Computed values

Calculations on Sr$_3$NaSbO$_6$ (R-3c) with DFT (PBE) yield a density of 5.068 g/cm^3, an average nearest-neighbor distance ⟨d$_{NN}$⟩ of 2.204 Å, a unit-cell parameter a of 9.876 Å, a c lattice constant of 11.72 Å and a Sb–neighbour distance averaged over the 6 closest atoms of 2.030 Å. With r2SCAN meta-GGA, we obtain for a freestanding sheet of ordered W$_{0.5}$Mo$_{0.5}$TeS (remark: doubtful: it includes the strain energy of another functional's geometry) an E$_{mix}$ (reference: WMoS$_4$ and WMoTe$_4$ sheets of the same type) of 13.32 meV/atom. With DFT (PBE), we obtain for ordered CsI$_{0.75}$Br$_{0.25}$ (Im-3m) a unit-cell parameter a of 9.207 Å. Calculations on a (010) slab of Al$_3$CuNiCo (Amm2) (film 4.1 angstroms in thickness) with vdW-DF-cx yield a calculated energy gap of 0.00 eV. Calculations on a (001) slab of indium (In) (Fm-3m) (film 12.0 angstroms in thickness) with DFT (PBEsol) yield a work function Φ of 3.99 eV. When In (I4/mmm) is measured, the work function is 4.15 eV (polycrystal). Calculations on the (110) surface of Zr2CN (P4/mmm) (6.9 Å film) with DFT (PBEsol) yield an E$_{surf}$ of 1.69 J/m2. With DFT (PBEsol), we obtain for a neutral Ga-on-As antisite (site 2 of 2) in Ga3P2As (Cm) (36-atom cell, from the pure elements) (remark: doubtful) a formation energy of 1.95 eV. With vdW-DF2, we obtain for cubic BaSnO3 (Pm-3m) a G$_H$ of 79.46 GPa, a polycrystalline Young's modulus (Hill) of 189.5 GPa, a C$_{11}$ of 205.2 GPa, a C$_{12}$ of 51.44 GPa, a C$_{44}$ of 81.21 GPa and a Poisson's ratio from the Hill-averaged bulk and shear moduli of 0.193. As measured, it has a shear modulus of 99.9 GPa (polycrystal, 95% dense, ultrasonic pulse-echo), a Young's modulus of 244 GPa (ceramic, 298 K, 95% dense) and a Poisson's ratio of 0.221 (polycrystal, 95% dense, ultrasonic pulse-echo). With HSE06@PBE, we obtain for ordered W$_{0.25}$Mo$_{0.75}$Te$_2$ (Pmm2) a calculated energy gap of 1.12 eV. With optB86b-vdW, we obtain for a (010) slab of MoHf (Cmmm) (film 7.4 angstroms in thickness) an electronic density of states near the Fermi level (within about 0.2 eV) of 1.291 states/eV per atom. Calculations on a (010) slab of ordered Sn$_{0.25}$Si$_{0.75}$ (Fmm2) (19.3 Å layer with hydrogen surface passivation) with r2SCAN meta-GGA yield a conduction band minimum below the vacuum level of 3.80 eV. Calculations on a neutral vacancy on the cesium sublattice in PbCdCs$_2$F$_6$ (Fm-3m) (40-atom host supercell, chemical potentials taken from the elemental phases) with MACE-MPA-0 (machine-learned potential) yield a formation energy of 3.50 eV. Calculations on a freestanding sheet of SnSeS with HSE06 hybrid DFT (remark: doubtful: it includes the strain energy of another functional's geometry) yield an E$_{mix}$ (reference: SnS$_2$ and SnSe$_2$ sheets of the same type) of 6.358 meV/atom. With revPBE, we obtain for Zr$_2$TiY (P3m1) an electronic density of states near the Fermi level (within about 0.4 eV) of 1.317 states/eV per atom. Calculations on a freestanding sheet of ordered Mo$_{0.5}$W$_{0.5}$S$_2$ with HSE06+D3(BJ)-ATM yield a conduction band minimum below the vacuum level of 3.91 eV. Calculations on a freestanding sheet of ordered Sn$_{0.5}$Ge$_{0.5}$Se$_2$ with HSE06 hybrid DFT yield a calculated energy gap of 0.90 eV. With DFT (PBE), we obtain for a (010) slab of FeCo (P2$_1$/m) (film 16.0 angstroms in thickness) an electronic density of states near the Fermi level (within about 0.2 eV) of 0.896 states/eV per atom, a spin polarization ratio near the Fermi energy of -66.83 % and a maximum atom-resolved spin moment of 2.802 μ_B. Calculations on the (110) surface of TiTaC2 (P4/mmm) (8.8 Å film) with DFT (PBE) yield a work function Φ of 3.80 eV. Calculations on Al$_2$GaIn$_3$As$_6$ (P3m1) with r2SCANh yield a calculated maximum bandgap in the neighbourhood of the Fermi energy of 0.965 eV and a calculated energy separation between the highest filled and lowest empty states of 0.965 eV. Calculations on a neutral boron interstitial in NiRu (R-3m) (32-atom supercell, Ni-rich conditions) with r2SCAN meta-GGA yield a formation energy of -0.30 eV. With DFT (PBEsol), we obtain for a (11-20) slab of ferroelectric lithium tantalate (R3c) (film 10.3 angstroms in thickness) an average nearest-neighbor distance ⟨d$_{NN}$⟩ of 1.896 Å, a distance between the top and bottom atomic planes of the slab of 9.675 Å and a shortest interatomic distance d$_{min}$ of 1.794 Å. Calculations on a (110) slab of TiCrCN (P4/mmm) (film 8.3 angstroms in thickness) with DFT-LDA (remark: doubtful) yield a work function Φ of 3.98 eV. With PET-OMAD-S (machine-learned potential), we obtain for Cd2SSe (R-3m) a ΔE$_f$ of -0.50 eV/atom. With HSE06 hybrid DFT, we obtain for a (110) slab of zinc-blende cadmium oxide (film 9.1 angstroms in thickness) a calculated E$_g$ (direct) of 1.611 eV. As measured, bulk CdO (Fm-3m) has a smallest direct gap of 2.28 eV.